Formula; Space group; Case; Functional; Remark; Result; experiment
antifluorite Li2O; -; -; DFT (LDA); -; atomic volume 7.6 Å^3/atom; volume 8.22 Å³/atom (diffraction)
NbIrSn; F-43m; -; DFT-PBEsol; -; "Voigt–Reuss–Hill shear modulus 75.57 GPa; Hill-averaged Young's modulus 200.2 GPa; C11 283.5 GPa; C12 144.0 GPa; C44 79.69 GPa"; -
LiAgSO4; I-4; -; PBEsol+D3; -; "Voigt–Reuss–Hill shear modulus 3.57 GPa; Hill-averaged Young's modulus 10.46 GPa; C11 59.87 GPa; C12 42.00 GPa; C13 47.75 GPa"; -
GePb3Si4; Pm, No. 6; -; DFT-r2SCAN; -; atomic volume 27.3 Å^3/atom; -
P2ReV; P-3m1, No. 164; -; PET-OMat-S (machine-learned potential); -; E_f -0.50 eV atom⁻¹; -
HgMgSb4Si2; I-4, No. 82; -; DFT-r2SCAN; -; E_f -0.01 eV atom⁻¹; -
In2B2As3Sb; Cm; -; SCAN; -; near-Fermi-level density of states (DOS, window half-width ≈ 0.4 eV) 0.159 states/eV per atom; -
BeGaAlSe4; I-4; +1.6% biaxial strain in the (001) plane, other dimensions held; DFT-r2SCAN; -; "strain energy Es 4.102 meV atom⁻¹; mean in-plane stress (negative in compression) 1.764 GPa"; -
MoO3; P63, No. 173; -1.2% biaxial strain in the (10-10) plane; DFT-PBEsol; -; "strain energy Es 2.047 meV atom⁻¹; mean in-plane stress (negative in compression) -2.288 GPa"; -
Al3GaN4; P-43m, No. 215; +0.75% biaxial strain in the (001) plane; PET-MAD-S 1.6 (machine-learned potential); -; "average κL at 300 K 113.7 W/(m·K); basal-plane (⊥ c) lattice thermal conductivity at T = 300 K 114.7 W/(m·K); κL,c(300 K) 111.8 W/(m·K); average κL at 300 K (isotopically pure) 119.0 W/(m·K)"; -
MgYAu2Cd2; P-3m1; +0.5% biaxial strain in the (0001) plane; HSE12; without LO-TO splitting; ω_max(Γ) 230 cm^-1; -
Si8Ta3Ti; C222, No. 21; -; DFT-r2SCAN; -; E_f -0.46 eV atom⁻¹; -